compound & space group & case & functional & remark & result & expt. \\
\hline
WN & P6$_3$/mmc & - & DFT-r2SCAN & - & DOS near E$_F$ (about ±0.4 eV) 0.306 states/eV per atom & - \\
ordered Zn$_{0.5}$Cd$_{0.5}$S$_{0.5}$Te$_{0.25}$Se$_{0.25}$ & Fmm2 & 1/1 superlattice & PET-OMAD-S (machine-learned potential) & - & ΔH$_f$ -0.6 eV/atom & - \\
AuSnAl$_6$ & P4/nmm & 2/2 superlattice & rSCAN & - & calculated band gap E$_g$ 0.0 eV & - \\
InTe & - & 2D form, 180°-twisted bilayer, Te-on-In stacking & PBE+D3(BJ) & - & ionization potential (IP) 5.1 eV & - \\
TiVO4 & Cmmm & 1 + 1 superlattice & DFT-PBEsol & - & mean atomic volume 10 Å^3/atom & - \\
CoTe2 & - & sheet & rev-vdW-DF2 & - & DOS near E$_F$ (about ±0.2 eV) 0.608 states/eV per atom & - \\
KLaHfTiO6 & Pm & 1 + 1 superlattice & DFT-PBEsol & - & volumetric mass density 6.499 g/cc; nearest-neighbor distance averaged over all atoms 2.093 angstrom; lattice parameter a 4.023 angstrom; b 3.980 angstrom; length of lattice vector c 7.985 angstrom; lattice angle β of the conventional cell 90.07 degrees & - \\
ordered Hg$_{0.5}$Zn$_{0.5}$Te & P3m1 & - & MACE-MPA-0 (machine-learned potential) & - & ΔH$_f$ -0.3 eV/atom & - \\
Si & - & - & PET-OMat-S (machine-learned potential) & - & mean atomic volume 20 Å^3/atom & volume = 20.02 Å³/atom (298 K, diffraction) \\
RuPtNi2Si2Ge2 & Pm & superlattice with a 1 + 1 repeat & MACE-MPA-0 (machine-learned potential) & - & θ$_D$ from the mean sound velocity 363.5 K & - \\
BN & - & sheet, two layers, parallel, N over N & r2SCAN+rVV10 & - & ionization potential (IP) 5.9 eV & - \\
2H-GaCuO$_2$ & P6$_3$/mmc & - & RPBE+D3 & doubtful: it includes the strain energy of another functional's geometry & ΔH$_f$ -1.3 eV/atom & - \\
ordered TaAs$_{0.5}$P$_{0.5}$ & Imm2 & - & rSCAN & - & DOS near E$_F$ (about ±0.4 eV) 0.178 states/eV per atom & - \\
ordered PtSe$_{0.5}$Te$_{0.5}$ & - & 2D form, 180°-twisted bilayer, Se-on-Pt stacking & PBE+D3(BJ) & - & DOS near E$_F$ (about ±0.2 eV) 0.526 states/eV per atom; binding energy per unit area between the two layers 0.830 J m-2 & - \\
ZrSSe & - & sheet, two layers, turned 180°, Se over S & DFT (LDA) & doubtful & ionization potential (IP) 5.7 eV & - \\
WV & P4/nmm & 2/2 superlattice & DFT-PBE & - & ρλ product along [001] 6.202 10⁻¹⁶ Ω m² & - \\
NbYO$_4$ & P2/c & - & DFT-PBEsol & - & mean atomic volume 12 Å^3/atom & NbYO4 (C2/c): volume = 12.36 Å³/atom (diffraction) \\
1T-TiSe2 & P-3m1 & - & revPBE & - & DOS near E$_F$ (about ±0.4 eV) 0.322 states/eV per atom & - \\
WMoTa$_2$CN & Pm & 1/1 superlattice & SCAN & - & DOS near E$_F$ (about ±0.4 eV) 0.449 states/eV per atom & - \\
Li6O2BrCl & P4/mmm & 1 + 1 superlattice & DFT (LDA) & doubtful & hole eff. mass (directional harmonic avg.) 1.060 mₑ & - \\
KLaSb & Imm2 & - & DFT-PBE & - & DOS near E$_F$ (about ±0.4 eV) 0.632 states/eV per atom & - \\
BiSbSe3 & - & sheet, two layers, parallel, Se over a deeper Se & vdW-DF-C09 & - & binding energy per unit area between the two layers 0.422 J m-2 & - \\
ordered NiSe$_{0.5}$S$_{0.5}$ & R3m & 2/2 superlattice & DFT-r2SCAN & - & ΔH$_f$ -0.4 eV/atom & - \\
MoN & P6$_3$/mmc & - & DFT-PBE & doubtful: it includes the strain energy of another functional's geometry & ΔH$_f$ -0.4 eV/atom & MoN (phase not stated): formation enthalpy = -70 kJ/mol \\
OsAsP & P2/m & 1/1 superlattice & DFT (LDA) & - & hole eff. mass (directional harmonic avg.) 0.299 mₑ & - \\
ordered PdGe$_{0.5}$Si$_{0.5}$ & Pmc2$_1$ & - & DFT-r2SCAN & - & mean atomic volume 15 Å^3/atom & - \\
GaS & - & sheet & PBE+D3 & - & calculated direct band gap 2.633 eV & - \\
Au$_3$RbPBr & P3m1 & - & AM05 & doubtful: the gap is so narrow that the bands may be inverted & m$_e$* 0.16 mₑ & - \\
GaAl$_2$P$_2$As & Imm2 & - & GFN1-xTB (tight binding) & - & mean atomic volume 22 Å^3/atom & - \\
ordered Sn$_{0.75}$Si$_{0.25}$ & P$\bar{4}$m2 & - & DFT-PBEsol & - & mean atomic volume 31 Å^3/atom & - \\
RuIrCo & P3m1 & - & DFT-PBEsol & doubtful: it includes the strain energy of another functional's geometry & ΔH$_f$ 0.1 eV/atom & - \\
PtNiFe$_6$ & P4/mmm & 2/2 superlattice & EAM (force field) & doubtful: it relaxed to a cell whose proportions differ from the given one's by over 8% & mean atomic volume 12 Å^3/atom & - \\